DFT results

compound; symmetry; case; theory; result; lab value
Hg4SrAs2; R-3m; -; PET-OMAD-S (machine-learned potential); cell volume per atom 24.1 Å^3/atom; -
HfRu2Cu; P4/mmm; -; TM; D(E) averaged from about 0.4 eV below to about 0.4 eV above E_F 1.024 states/eV per atom; -
tetragonal ReMoB2; I-4m2; 1 + 1 superlattice; DFT-r2SCAN; "mass density 12.43 g/cm³; average nearest-neighbour interatomic distance 2.082 Å; length of lattice vector a 3.093 Å; c 16.96 Å; average distance from Mo to its 7 nearest neighbors 2.349 Å; average distance from Re to its 7 nearest neighbors 2.308 Å"; -
hexagonal Ag2AlGaO4; P-6m2; 2 + 2 superlattice; PBEsol+D3; heat of formation -1.81 eV/atom; -
LaScPd2Ga2; P-3m1; -; DFT-r2SCAN; D(E) averaged from about 0.4 eV below to about 0.4 eV above E_F 0.662 states/eV per atom; -
tetragonal FePdNi2; P4/mmm; -; DFT (LDA); net magnetic moment μ 1.14 μ_B/atom; -
B27 titanium monosilicide; -; -; MACE-MPA-0 (machine-learned potential); heat of formation -0.77 eV/atom; formation enthalpy -145 kJ/mol, or -0.752 eV/atom (direct reaction calorimetry)
orthorhombic Ta4CoNi; Cmmm; 2 + 2 superlattice; DFT-r2SCAN; D(E) averaged from about 0.4 eV below to about 0.4 eV above E_F 0.859 states/eV per atom; -
orthorhombic Ru2CuAl3; Cmmm; -; LDA (VWN); D(E) averaged from about 0.4 eV below to about 0.4 eV above E_F 0.315 states/eV per atom; -
GeSb2Se4; -; 2D slab, two layers, parallel, Se over Ge; r2SCAN+rVV10; calculated E_gap 0.00 eV; -
hexagonal SrNiCuGe; P63mc; -; PET-OMat-S (machine-learned potential); "Voigt–Reuss–Hill shear modulus 28.96 GPa; modulus of elasticity (Hill average) 75.03 GPa; elastic stiffness constant C11 150.0 GPa; elastic stiffness constant C12 63.85 GPa; elastic stiffness constant C13 16.00 GPa; elastic stiffness constant C33 91.67 GPa"; -
orthorhombic ordered Mg0.5Cd0.5At2; P2221; 2 + 2 superlattice; DFT-PBEsol; cell volume per atom 42.9 Å^3/atom; -